compound, space group, system, functional, remark, volume [Å³/atom], experiment
Al3GaP2As2, Amm2, +1.6% uniaxial strain along [100], r2SCAN meta-GGA, -, 22, -
BeCu2SiS4, I-42m, -, r2SCAN+D4, -, 16, -
Y2CuAgSn, Amm2, under an applied pressure of 6 GPa, r2SCAN+SOC, -, 21, -
ordered AlP0.5As0.5, P3m1, -, DFT (PBEsol), -, 22, -
2H-SiC, P63mc, -3% uniaxial strain along [0001], mBEEF, -, 10, unstrained SiC (P63mc): volume = 10.34 Å³/atom (diffraction)
La2Rh3Ge, R-3m, -, PET-OMat-S (machine-learned potential), -, 19, -
Ta2NbPtS8, Pmm2, -, r2SCAN+D3(BJ), -, 20, -
V3Fe, Pm-3n, -2.25% biaxial strain in the (001) plane, AM05, -, 12, -
PtIn4, Pm-3m, -, r2SCAN meta-GGA, -, 28, -
V6RuCo, Pm-3, -, PET-OMat-S (machine-learned potential), -, 13, -
Rb2MgGeTe4, I-42m, -, r2SCAN meta-GGA, -, 36, -
KZn2InSe4, I222, -, HSE06 hybrid DFT, -, 29, -
SrSiO3, Pm-3m, -, AFQMC, -, 10, "SrSiO3 (C2/c): volume = 14.92 Å³/atom (293 K, diffraction)"
Sr3CuAg2As3, R32, "biaxial ε_∥ = -3%, (10-10) plane", DFT (PBEsol), -, 23, -
MoPdNi2Ge2, P4mm, -1% strain applied along the [001] axis, r2SCAN meta-GGA, -, 14, -
CdHgZn2Te4, Cm, +2% uniaxial strain along [100], Stillinger-Weber (force field), -, 31, -
Nb2V2CN3, Pm, -, PET-MAD-S 1.6 (machine-learned potential), -, 10, -
GaPS2Se2, C2, -, r2SCAN+D3(BJ), -, 24, -
Fr2CaH4, I4/mmm, -, DFT (PBEsol), -, 23, -
Mo3Au2, I4/mmm, -, SevenNet-l3i5 (machine-learned potential), -, 17, -
CrS, P63/mmc, -, HSE06 hybrid DFT, not the ground state; doubtful, 17, volume = 14.81 Å³/atom (diffraction)
Ba2PtAu, Amm2, -, r2SCAN+SOC, -, 31, -
Mg3Cu3S4Te2, P3m1, -, MS-PBEl, -, 23, -
MgScInGa, Pmmm, -, OFR2, -, 19, -
YSc2InN4, Pmmm, -, DFT (PBEsol), -, 12, -
W3Fe5, P4/mmm, under an applied pressure of 4.5 GPa, DFT (PBEsol), -, 12, -
MgHg2Zn2Se5, Imm2, -, DFT (PBEsol), -, 26, -
Ag2CuSiTe4, I-42m, +1% uniaxial strain along [001], PET-OMAD-S (machine-learned potential), -, 28, -
ordered MgS0.25Te0.75, Cm, "biaxial ε_∥ = -1%, (001) plane", r2SCAN meta-GGA, -, 30, -
La2Ir2Ni, Immm, "biaxial ε_∥ = +1.5%, (001) plane", r2SCAN meta-GGA, -, 21, -
Mg5O2Te3, I-4m2, -, DFT (PBEsol), -, 22, -
Cd3Zn4Se7, R3m, -, HSEsol+SOC, -, 25, -